## monoclinic La₄Ti₉Si₄O₃₀ [C2/m]
r²SCAN+U results
calculated insulating-spin bandgap: 3.66 eV

## monoclinic LuFe₂O₄ [Pm]
r²SCAN+U results
magnetization M: 0.00 μ_B/atom
experimental value: LuFe2O4 (charge-ordered layered rhombohedral-derived, R-3m): saturation moment per atom = 0.4143 μB (magnetisation)

## Nb4MoSb4 [I4/m]
r²SCAN results
heat of formation: -0.30 eV atom⁻¹

## tetragonal Sc₂Au₆Zn [P4₂/mnm]
r²SCAN results
scandium 3d occupation number per atom: 2.0
Sc 3d-band center vs. EF (occupied states): -2.90 eV
gold 5d occupation number per atom: 9.7
Au 5d-band center vs. EF (occupied states): -4.96 eV
zinc 3d occupation number per atom: 10
Zn 3d-band center vs. EF (occupied states): -7.72 eV

## MgZr6N [P-1]
r²SCAN results
spectral extent of optical hyperbolicity: 0.00 eV
interband ε2 averaged over 800–2500 nm: 43

## monoclinic Rb₂K₂RhO₄ [C2/m]
r²SCAN results
volume: 20.0 A^3/atom

## tetragonal Sr₂In₁₂Ga [P4/nbm]
r²SCAN results
N_4d(EF) of Sr in states/(eV·Sr atom): 0.20
N_5s(EF) of In in states/(eV·In atom): 0.052
N_5p(EF) of In in states/(eV·In atom): 0.18
N_4s(EF) of Ga in states/(eV·Ga atom): 0.072
N_4p(EF) of Ga in states/(eV·Ga atom): 0.24

## orthorhombic MgNiPd₁₄ [Amm2]
r²SCAN + spin-orbit coupling results
orbital moment of Ni for c-axis magnetisation: 0.065 μ_B
Ni orbital moment for magnetization along the b axis: 0.075 μ_B

## monoclinic CsHf₂Br₉ [P2/c]
HSE06 results
calculated band-gap energy: 4.12 eV

## ZrVGe [P4/nmm]
r²SCAN results
volume: 17.0 A^3/atom

## C24H32N10O10Zn [P-1]
r²SCAN+rVV10 results
electron effective mass mn* (density of states): 9.8 m_0
conduction band effective density of states Nc at 300 K: 7.7e+20 cm^-3
energy separation between the two lowest conduction bands: 0.05 eV
mh*: 20 m_0
valence-band density-of-states effective mass: 12 m_0
NV (300 K): 1.1e+21 cm^-3

## orthorhombic La₄OS₄Cl₂ [Cmc2₁]
r²SCAN results
me*[001]: 1.4 m_0
electron mass parallel to the a-axis: 4.3 m_0
electron effective mass me* along the b direction: 6.0 m_0

## monoclinic RhAu₂In₂Bi₂ [C2/m]
r²SCAN results
shear modulus: 22.9 GPa
E-modulus: 62.9 GPa
transverse contraction ratio: 0.37
crystallographic density Dx: 11.3 g cm⁻³
inverse volume compressibility: 81.9 GPa
universal anisotropy index A^U: 3.3

## tetragonal YScPdAg [P4mm]
r²SCAN results
ρλ figure of merit along the worst transport axis: 9.96 ×10⁻¹⁶ Ω m²

## cubic NbNiRhIn [F4̄3m]
r²SCAN results
wavelength of the reflectance dip: 570 nm
minimum reflectance of the dip: 47 %

## tetragonal MgNiRh₄Ga₂ [P4/mmm]
r²SCAN results
ε2 at 3 eV excluding the intraband (Drude) term: 14
ε2 at 5 eV excluding the intraband (Drude) term: 5.1